First-principles data

- MAX-phase Ti$_{2}$AlN: r2SCAN, from the Fermi surface directionally averaged Drude plasma energy 3.95 eV
- Cs$_{2}$ZnAlAs$_{2}$Br (#119), temperature: 300: r²SCAN r2SCAN Boltzmann-transport lattice thermal conductivity κ$_{l}$ along the best-conducting direction at 300 K 1.91 W/m·K, directionally averaged lattice thermal conductivity κ$_{l}$ at 300 K for a monoisotopic composition (Peierls–Boltzmann equation, r2SCAN) 1.50 W/m·K, four-phonon contribution to the total scattering rate of heat-carrying phonons at 300 K (r2SCAN) 18 %, phonon mean-free-path at a normalised accumulated thermal conductivity of 0.5 at 300 K (Peierls–Boltzmann equation, r²SCAN) 7.3 nm, κ$_{L}$ along a at 300 K (BTE, r2SCAN) 1.91 W/m·K, r2SCAN lattice thermal conductivity κ$_{L}$ in the b direction at 300 K from the phonon Boltzmann equation 1.91 W/m·K
- SrHf$_{2}$N$_{3}$ (#71): r²SCAN magnetic moment per atom 0.00 μ_B/atom
- Ca$_{6}$FeN$_{5}$ (#5), (100) face: r²SCAN VBM depth below vacuum 2.85 eV
- MgAl2O4 spinel (Fd-3m): r2SCAN, at 300 K with vibrations mean atomic volume at T = 300 K (r²SCAN, lattice vibrations included) 9.55 Å^3/atom [lab value: volume = 9.42 Å³/atom (diffraction)]
- tungsten-bronze-type K$_{3}$Li$_{2}$Nb$_{5}$O$_{15}$: HSE06 calculated smallest direct gap 4.24 eV [lab value: band gap = 3.2 eV (298 K)]
- AlSi2As (R3m): DD-r2SCANH with spin-orbit coupling calculated E$_{g}$ 1.33 eV
- Na$_{6}$Cu$_{3}$Ti$_{2}$GeO$_{12}$ (#2): r2SCAN+U, with HSE06's ε∞ maximum phonon frequency ω$_{max}$ at Γ (with NAC) 726 1/cm, birefringence in the static limit 2.41
- PdSe2 (Pa-3): Meep, on r2SCAN wire-grid polarizer extinction ratio at 365 nm 20.4 dB, TM transmittance of the wire-grid polarizer at 365 nm 65 %
- ditungsten nitride (#194): Ziman's formula (on r2SCAN's electron-phonon coupling, with PBEsol's spin-orbit correction) r2SCAN phonon-limited temperature coefficient of resistivity α at 300 K with any correction for spin-orbit coupling 0.392 % per K
- TlAu$_{3}$S$_{2}$ (#164), (0001) face: PBEsol E$_{surf}$ 0.09 J/m²
- Bi5Al2O12 (C2/m): r²SCAN shear modulus μ 50 GPa, Young's modulus of elasticity 132 GPa
- LaGaN$_{2}$ (#19): r²SCAN formation energy per atom -0.98 eV atom⁻¹
- delafossite copper tantalum nitride: r2SCANh magnetic moment per atom 0.00 μ_B/atom
- RaAs$_{2}$O$_{6}$ (#5): r2SCAN+rVV10 shear modulus μ 30 GPa, Young's modulus of elasticity 76 GPa
- LiGa$_{2}$Al (#123), (201) face: r²SCAN E$_{surf}$ 0.76 J/m²
- LiFe$_{2}$F$_{7}$ (#14): r2SCAN+U bulk modulus B$_{0}$ 46 GPa
- CaAl$_{2}$SiS$_{6}$ (#64): r²SCAN frequency shift per unit pressure of the highest Gamma-point phonon 4.08 cm⁻¹ per GPa, Grüneisen parameter γ of the highest Γ-point mode 0.22, pressure-induced shift rate of the highest-frequency Raman peak 3.96 cm⁻¹ per GPa, smallest zone-centre mode Grüneisen parameter γ$_{i}$ (ω > 50 cm⁻¹) 0.10, B (hydrostatic compression) 32 GPa, ω$_{max}$(Γ) without LO-TO splitting 597 1/cm
- HgCd$_{2}$ZnSe$_{4}$ (#121): r²SCAN shear modulus μ 18 GPa, Young's modulus of elasticity 48 GPa
- LaTbSbS (R3m): Meep, on r2SCAN wire-grid polarizer extinction ratio at 193 nm 25.7 dB, TM transmittance of the wire-grid polarizer at 193 nm 28 %
- PtGeS (Pca21): TASK excess of the minimum direct energy gap over E$_{g}$ (DFT, TASK functional) 0.56 eV
- SrCuPH (P4/nmm): r2SCAN+rVV10, for the best-conducting or the mean polarisation energy of the first plasmon for the polarisation of highest conductivity or averaged over polarisations 1.64 eV
- half-Heusler ZrPdPb (#216), temperature: 300: r²SCAN r2SCAN Boltzmann-transport lattice thermal conductivity κ$_{l}$ along the best-conducting direction at 300 K 10.04 W/m·K, directionally averaged lattice thermal conductivity κ$_{l}$ at 300 K for a monoisotopic composition (Peierls–Boltzmann equation, r2SCAN) 10.23 W/m·K, 4ph scattering rate Γ$_{4ph}$ normalised by the total rate for heat-carrying modes at 300 K (BTE with r2SCAN force constants) 4.0 %, phonon mean-free-path at a normalised accumulated thermal conductivity of 0.5 at 300 K (Peierls–Boltzmann equation, r²SCAN) 104.4 nm, κ$_{L}$ along a at 300 K (BTE, r2SCAN) 10.04 W/m·K, r2SCAN lattice thermal conductivity κ$_{L}$ in the b direction at 300 K from the phonon Boltzmann equation 10.04 W/m·K
- PtSnS3 (R-3): r2SCAN+rVV10 shear modulus μ 19 GPa, Young's modulus of elasticity 48 GPa
- In$_{2}$Te$_{3}$Se$_{2}$ (#12): r2SCAN+rVV10 shear modulus μ 11 GPa, Young's modulus of elasticity 28 GPa
- Zr$_{3}$O$_{2}$ (#38): PBEsol magnetic moment per atom 0.00 μ_B/atom
- Sc$_{4}$Ga$_{4}$Ti$_{7}$GeNb$_{4}$Sb$_{4}$O$_{48}$ (#8), (111) face: r²SCAN E$_{surf}$ 1.28 J/m²
- ScGe$_{2}$SbTe$_{6}$ (#146): r2SCAN+rVV10 formation energy per atom -0.44 eV atom⁻¹
- rubidium disilicate (#15): PBEsol formation energy per atom -2.55 eV atom⁻¹ [lab value: Rb2Si2O5 (phase not stated): formation enthalpy = -589.3 kcal/mol, or -2.839 eV/atom (298 K)]
- MnP-type platinum monogermanide (#62), (001) face: r²SCAN E$_{surf}$ 1.10 J/m²
- α-tin(II) tungstate, temperature: 900, bands: hse06, carriers: electrons, doping: 19: r2SCAN's bands fitted to HSE06's (with spin-orbit coupling) electronic band gap used (HSE06 hybrid functional, spin-orbit effects included) 1.94 eV
- aluminium nitride (#225): r2SCANh calculated E$_{g}$ 6.34 eV [lab value: AlN (P63mc): band gap = 6.28 eV]